Calculated properties

| formula | symmetry | system | experimental value | method | remark | result |
|---|---|---|---|---|---|---|
| monoclinic In4Al2AsPSb4 | C2, monoclinic | at 1 GPa | - | HSE06 hybrid DFT | without LO-TO splitting | highest zone-center phonon frequency 353 cm-1 |
| hexagonal CsZnAs | P63/mmc, hexagonal | - | - | vdW-DF-cx | - | elastic Debye temperature 227.7 K |
| monoclinic LiCuGa2Se2S2 | C2, monoclinic | -1.2% biaxial strain parallel to (010) | - | DFT (PBEsol) | - | lowest optical phonon at the zone centre (negative if imaginary) 70.34 cm⁻¹ |
| orthorhombic Cu2HgTe2 | Pmmn, orthorhombic | - | - | AM05 | doubtful | density of states within about 0.2 eV of the Fermi level 0.367 states/eV per atom |
| SnGe4 | Imma | -1.2% biaxial strain in the (100) plane | - | DFT (PBEsol) | - | volume 24.7 Å³/atom |
| MgMnNi4Au2N2 | I4/mmm | - | - | r2SCAN meta-GGA | not the ground state | lattice constant a 5.408 Å; lattice constant c 8.034 Å; density 10.40 g/cm³; mean distance to the nearest neighbour 2.090 Å |
| hexagonal strontium monotelluride | P63/mmc, hexagonal | at 4.5 GPa | - | HSE06 hybrid DFT | - | volume 34.2 Å³/atom |
| cubic WRh3 | Pm-3m, cubic | - | - | PET-OMat-S (machine-learned potential) | - | formation energy -0.24 eV/atom |
| monoclinic HgMnSSe | Cm, monoclinic | - | - | PBEsol+DMFT | not the ground state | largest lasting moment of a d shell in the paramagnet 4.816 μB; largest instantaneous moment of a d shell 4.835 μB |
| orthorhombic BaYCuSe3 | Cmcm, orthorhombic | - | - | PET-OMat-S (machine-learned potential) | - | formation energy -1.59 eV/atom |
| trigonal InAl2N3 | P3m1, trigonal | [0001] axis strained uniaxially by -1% | - | WC | - | volume 12.0 Å³/atom |
| tetragonal indium(II) telluride | - | - | InTe (Fm-3m): volume 29.22 Å³/atom (diffraction) | HSE06 hybrid DFT | - | volume 33.0 Å³/atom |